Calculated properties

Task: estimate the r²SCAN result for ordered Ti₀.₅Zr₀.₅C (P4/mmm, #123).
Answer: V/N 11.7 Å3/atom

Q: What does LDA give for LaAgO₂ (R-3m, #166)?
A: The V/N is 18.4 Å3/atom.

In experiments on unstrained AlYO3 (orthorhombic distorted perovskite (Pbnm), Pnma), the electronic permittivity is 3.625 (single crystal, along b, 300 K, spectroscopic ellipsometry).
Task: estimate the PBEsol result for AlYO₃ (P3m1, #156) (+2% isotropic strain within the (0001) plane).
Answer: lowest Γ-point phonon frequency excluding acoustic modes (imaginary reported as negative) 142.4 cm^-1 and average ε_∞ 4.196

Q: What does PBE give for BaPd2PSb (P4mm) (-2% biaxial strain in the (001) plane)?
A: The ε_⊥ (normal to the (001) plane) is 2.453 %.

As measured, TiSi (orthorhombic, Pnma) has a density of 4.34 g/cm³ (printed as specific gravity).
Task: estimate the PBEsol result for TiSi (Cmmm, #65).
Answer: cell parameter a 3.631 Å, lattice parameter b 4.101 Å, cell length c 3.787 Å, density 4.474 g cm⁻³, mean nearest-neighbour distance 2.623 Å and shortest interatomic distance involving Ti 2.623 Å

Task: estimate the SCAN result for ordered Cd₀.₅Hg₀.₅Te (P3m1, #156) (P3m1 atomic arrangement with 38% mixed pairs).
Answer: calculated electronic band gap 0.00 eV

Task: estimate the SevenNet-l3i5 (machine-learned potential) result for ordered MgAl₀.₅Ga₁.₅O₄ (R-3m, #166).
Answer: V/N 10.5 Å3/atom

As measured, AlN (P63mc) has an electronic permittivity of 4.6 and a refractive index of 2.11 (at 1550 nm, 300 K).
Task: estimate the PBE result for layered hexagonal AlN (P6₃/mmc, #194).
Answer: lowest Γ-point phonon frequency excluding acoustic modes (imaginary reported as negative) 204.0 cm^-1, average ε_∞ 4.673, direction-averaged n(0) 2.162 and linear birefringence (e-ray index minus o-ray index) 0.112

Q: What does PBE give for NaCl-type CuO?
A: The density of states within about 0.4 eV of the Fermi energy is 0.766 states/eV per atom.

When Si2N2O (Cmc21) is measured, a = 8.871, b = 5.491, c = 4.85 Å (diffraction, on the paper's own axes). When unstrained Si2N2O (Cmc21) is measured, the density is 2.8 g/cm³ (theoretical (fully dense) density).
Q: What does PBEsol give for Si2N2O (Cmc21) (+3% biaxial strain in the (001) plane)?
A: The cell parameter a is 9.199 Å, the lattice parameter b is 5.686 Å, the cell length c is 4.813 Å, the density is 2.643 g cm⁻³, the mean nearest-neighbour distance is 1.687 Å and the minimum distance from O to its nearest neighbors is 1.655 Å.

Q: What does MACE-MPA-0+D3(BJ) (machine-learned potential) give for LiCuAg₆O₄ (C2, #5) (+2% biaxial strain parallel to (010), zero out-of-plane strain) (remark: doubtful)?
A: The strain energy is 6.746 meV atom⁻¹ and the average in-plane stress (tensile positive) is 3.630 GPa.

Q: What does PET-OMat-S (machine-learned potential) give for ordered Ta₀.₇₅Nb₀.₂₅Co₂ (R3m, #160)?
A: The G_VRH is 115.1 GPa, the modulus of elasticity (Hill average) is 292.5 GPa, the elastic stiffness c11 is 373.6 GPa, the elastic stiffness c12 is 136.9 GPa, the elastic stiffness c13 is 126.2 GPa and the elastic stiffness c33 is 385.1 GPa.

As measured, unstrained LaRu2P2 (I4/mmm) has a band gap of 0 eV (a metal, no gap).
Q: What does WC give for LaRu₂P₂ (I4/mmm, #139) (+2.4% isotropic strain within the (110) plane)?
A: The calculated electronic band gap is 0.00 eV.

Task: estimate the r2SCAN+D3(BJ) result for LiGa2 (Fm-3m).
Answer: density of states within about 0.2 eV of the Fermi energy 0.335 states/eV per atom and average electron speed at the Fermi level 12.85 10⁵ m/s

Q: What does PET-MAD-S 1.6 (machine-learned potential) give for InGaAlSb₃ (Imm2, #44) (uniaxial [001] strain of -1%)?
A: The lowest Γ-point phonon frequency excluding acoustic modes (imaginary reported as negative) is 47.06 cm^-1.

Q: What does HSEsol give for grattarolaite (Fe₃PO₇) (R3m, #160) (remark: not the ground state)?
A: The calculated electronic band gap is 3.23 eV.